Task: estimate the HSE06 result for Ag replacing Cu (site 2 of 2) in Cu3VS2Te2 in Cmm2 (1 in 12).
Answer: calculated largest energy gap near the Fermi level 1.300 eV and calculated energy of the lowest unoccupied state relative to the highest occupied state 1.300 eV

Task: estimate the DD-r²SCANH result for Fe replacing Ru in NaRuF6 in R-3 (1 in 4) (remark: doubtful).
Answer: calculated largest energy gap near the Fermi level 5.827 eV

Q: What does vdW-DF-cx give for CsBiNb2O7 in Pmc21?
A: The calculated largest energy gap near the Fermi level is 2.519 eV and the calculated energy of the lowest unoccupied state relative to the highest occupied state is 2.519 eV.

Task: estimate the DD-RSH-CAM result for a neutral Mn vacancy (site 2 of 2) in LiMnPO5 in P-1 (32-atom cell) (remark: doubtful).
Answer: calculated largest energy gap near the Fermi level 2.718 eV, calculated energy of the lowest unoccupied state relative to the highest occupied state 2.718 eV and maximum spin magnetic moment on a single atom 2.809 μ_B

Experiment gives LiO (P63/mmc) an optical gap of 3.0 eV (powder, 295 K, UV/Vis diffuse reflectance).
Q: What does HSE06 give for hexagonal LiO in P63/mmc?
A: The calculated largest energy gap near the Fermi level is 4.439 eV and the calculated energy of the lowest unoccupied state relative to the highest occupied state is 4.439 eV.

Q: What does HSE06 give for a sheet of YI3?
A: The calculated largest energy gap near the Fermi level is 4.157 eV and the calculated energy of the lowest unoccupied state relative to the highest occupied state is 4.157 eV.

Task: estimate the HSE06 result for a neutral F vacancy (site 1 of 3) in ordered Rb0.8K0.2F in Immm (30-atom cell).
Answer: calculated largest energy gap near the Fermi level 6.015 eV, calculated energy of the lowest unoccupied state relative to the highest occupied state 0.671 eV, net spin magnetization integrated over the cell 1 μ_B and maximum spin magnetic moment on a single atom 0.021 μ_B

Q: What does HSE12+SOC give for GaBiTe2 in R-3m?
A: The calculated largest energy gap near the Fermi level is 0.458 eV and the calculated energy of the lowest unoccupied state relative to the highest occupied state is 0.458 eV.

Experiment gives undoped MgTiO3 (geikielite, R-3) a band gap of 3.7 eV.
Q: What does PBEsol+SOC give for Cd substituting for Ti in LiNbO3-type MgTiO3 in R3c (1 in 8)?
A: The calculated largest energy gap near the Fermi level is 2.736 eV and the calculated energy of the lowest unoccupied state relative to the highest occupied state is 0.355 eV.

In experiments on undoped K2HgSnSe4 (tetragonal), the band gap is 2.01 eV.
Task: estimate the HISS result for a neutral Hg vacancy in K2HgSnSe4 in I-42m (32-atom cell).
Answer: calculated largest energy gap near the Fermi level 1.567 eV, calculated energy of the lowest unoccupied state relative to the highest occupied state 0.906 eV, net spin magnetization integrated over the cell 2 μ_B and maximum spin magnetic moment on a single atom 0.350 μ_B

Task: estimate the AM05 result for a neutral Hg vacancy in BeCdHgS3 in P3m1 (24-atom cell).
Answer: calculated largest energy gap near the Fermi level 1.183 eV and calculated energy of the lowest unoccupied state relative to the highest occupied state 0.000 eV

Q: What does HSE06 give for Ni replacing B in Ca2BN2F in Pnma (1 in 8)?
A: The calculated largest energy gap near the Fermi level is 1.482 eV, the calculated energy of the lowest unoccupied state relative to the highest occupied state is 1.482 eV, the net spin magnetization integrated over the cell is 1 μ_B and the maximum spin magnetic moment on a single atom is 0.927 μ_B.

Task: estimate the HSE06 result for Na replacing Ca (site 1 of 2) in two-layer pseudowollastonite (CaSiO3) in C2/c (1 in 6) (remark: doubtful: the cell isn't fully relaxed).
Answer: calculated largest energy gap near the Fermi level 5.274 eV, calculated energy of the lowest unoccupied state relative to the highest occupied state 1.093 eV, net spin magnetization integrated over the cell 1 μ_B and maximum spin magnetic moment on a single atom 0.367 μ_B

Task: estimate the rVV10 result for a neutral O vacancy (site 3 of 3) in BaSe2O5 in C2/c (32-atom cell).
Answer: calculated largest energy gap near the Fermi level 1.729 eV and calculated energy of the lowest unoccupied state relative to the highest occupied state 1.729 eV

Task: estimate the HSE06 result for neutral interstitial Sb in ordered InP0.8Sb0.2 in Cm (30-atom cell).
Answer: calculated largest energy gap near the Fermi level 0.718 eV and calculated energy of the lowest unoccupied state relative to the highest occupied state 0.000 eV

Task: estimate the PBEsol result for a neutral Mg vacancy (site 3 of 4) in Mg4CdTe5 in Cm (30-atom cell) (remark: doubtful: the moment doesn't fit the electron count, so bands are partly filled on this k-mesh).
Answer: calculated largest energy gap near the Fermi level 1.444 eV and calculated energy of the lowest unoccupied state relative to the highest occupied state 0.000 eV